Simulation summary

- rock-salt SrS (Fm$\bar{3}$m): DFT (PBE) cell volume per atom 27.8 A^3/atom [lab value: volume 27.26 Å³/atom (diffraction)]
- rock-salt CaS (Fm$\bar{3}$m), ε$_{biax}$ = -0.8% in the (111) plane: DFT (LDA) cell volume per atom 21.3 A^3/atom [lab value: unstrained CaS (Fm-3m): volume 23.03 Å³/atom (diffraction)]
- TiTaGe$_{2}$ (R$\bar{3}$m): DFT (PBE) cell volume per atom 17.8 A^3/atom
- TiWRuCu (P4mm): PET-OMAD-S (machine-learned potential) cell volume per atom 14.1 A^3/atom